Crystal & Space group & Method & Average volume per atom [Å³ per atom] & experiment \\
\hline
hexagonal molybdenum mononitride (MoN) & P6_3/mmc & LDA & 10 & MoN (P63mc): volume = 10.01 Å³/atom (diffraction) \\